ScNbO4 (I41/amd, #141), lattice parameters set to ScVO4 values; LAK; calculated E_g (direct): 4.299 eV [observed: unstrained ScNbO4 (monoclinic wolframite-type, P2/c): band gap = 4.8 eV (powder, UV-vis diffuse reflectance)]
Ag2CdI4 (I-42m); r²SCAN; lowest ω_opt(Γ) (< 0 if imaginary): 29.85 1/cm
OsSi4P4 (P1), -3% uniaxial strain along [010]; HISS; calculated E_gap: 2.29 eV
β-Ga2O3 (C2/m), +3% biaxial strain in the (010) plane; PET-OMAD-S (machine-learned potential); V/N: 11.1 Å³/atom [observed: unstrained Ga2O3 (C2/m): volume = 10.44 Å³/atom (273 K, diffraction)]
ordered MgS0.6Se0.4 (Cm, #8); LDA; V/N: 23.3 Å³/atom
Cs2Na2Mg4As3P (I4mm, #107), at a pressure of 4 GPa; LDA; calculated E_g (direct): 0.967 eV
AgYSn2 (P4/mmm, #123), lattice parameters set to MgYSn2 values; GGA-PBEsol; density of states within about 0.2 eV of the Fermi energy: 0.460 states/eV per atom
W5Ta4 (C2/m, #12), lattice parameters set to W5Mo4 values; GGA-PBEsol (remark: without LO-TO splitting); highest Γ-point phonon frequency: 229 1/cm
ZrNbW2Ge2 (P4mm, #99); PET-OMAD-S (machine-learned potential); lowest ω_opt(Γ) (< 0 if imaginary): 89.31 1/cm
ZrSn2S2Se4 (P3m1, #156); r2SCAN+D3(BJ); V/N: 25.0 Å³/atom
Hg5S2SeTe2 (R3m, #160); r²SCAN; mass density: 7.658 g/cm³; mean NN distance: 2.666 Å; a-axis length: 4.410 Å; lattice parameter c: 54.13 Å; average Hg-site bond length (4 nearest neighbors): 2.707 Å
CaLi2S2 (P-3m1); rev-vdW-DF2; directionally averaged hole effective mass (harmonic mean): 0.635 m_0; modulus of rigidity (Hill average): 36.91 GPa; VRH Young's modulus: 88.72 GPa; stiffness matrix element C11: 96.18 GPa; stiffness matrix element C12: 24.29 GPa
InAl3P2Sb2 (Amm2, #38); GGA-PBEsol (remark: doubtful: the gap is so narrow that the bands may be inverted); directionally averaged hole effective mass (harmonic mean): 0.140 m_0
BaPbNb2N2O4 (I4mm, #107); DD-RSH-CAM; calculated E_gap: 2.75 eV
ScIn2N3 (Imm2); r²SCAN; directionally averaged hole effective mass (harmonic mean): 1.087 m_0
Pb4SSe2Te (P4/mmm); GGA-PBEsol; formation energy: -0.47 eV atom⁻¹
Sn6SiO8 (F-43m, #216); MACE-MPA-0+D3(BJ) (machine-learned potential); V/N: 17.9 Å³/atom [observed: Sn6SiO8 (P63mc): volume = 18.77 Å³/atom (diffraction)]
CdSn2ZnTe4 (C2/m, #12); PET-MAD-S 1.6 (machine-learned potential); modulus of rigidity (Hill average): 19.53 GPa; VRH Young's modulus: 51.08 GPa; Poisson's ratio from the Hill-averaged bulk and shear moduli: 0.308; polycrystalline longitudinal sound velocity: 3.248 km/s; speed of sound (shear waves, polycrystal): 1.712 km/s; Debye temperature from elastic constants: 185.8 K
In2Al2P3As (R3m, #160); GGA-PBEsol (remark: doubtful); total (electronic + ionic) dielectric constant: 12.6
ZrVNb2 (Imm2, #44); PBEsol+DMFT; max. long-lived d moment (PM state): 1.377 Bohr magnetons; maximum short-time (τ = 0) d-shell moment: 2.301 Bohr magnetons; ratio of the quasiparticle effective mass to the band mass: 1.723
ordered BaS0.5Se0.5 (P4/mmm, #123); HSE; calculated E_gap: 2.98 eV
K4OCl2 (I4/mmm, #139); HSE; calculated E_g (direct): 2.181 eV
TaNi2Ga (P4/mmm); r²SCAN; ab-plane electron-phonon resistivity at 300 K: 13.05 micro-ohm cm; phonon-limited resistivity along the c axis at 300 K: 15.23 micro-ohm cm; electron-phonon mass enhancement parameter λ: 0.455; electron mean free path (EMFP) at 300 K: 6.932 nm
Hf2PtS4Se2 (P3m1, #156); r2SCAN+D3(BJ); V/N: 22.1 Å³/atom